DFT results

Crystal; Space group; Case; experimental value; Theory; Remark; Volume [Å³/atom]
PtTa7; I4/mmm; -; -; hybrid DFT (HSE06); -; 17.5
AuY4La; P4/mmm; -; -; DFT (r2SCAN); -; 30.6
BeZnGe2As4; I-4; -0.5% uniaxial strain along [110]; -; DFT (r2SCAN); -; 21.1
Pb3GeO; Imma; -; -; DFT-PBEsol; -; 23.6
Lu2BaSe4; Fd-3m; -; Lu2BaSe4 (Pnma): volume = 27.54 Å³/atom (293 K, diffraction); DFT-PBEsol; -; 31.6
V2YGe2; I4/mmm; -; -; mBEEF; -; 17.2
AlGaMg6; P4/mmm; -; -; r2SCAN+SOC; -; 20.4
PbMn3; P63/mmc; -; -; hybrid DFT (HSE06); doubtful; 19.7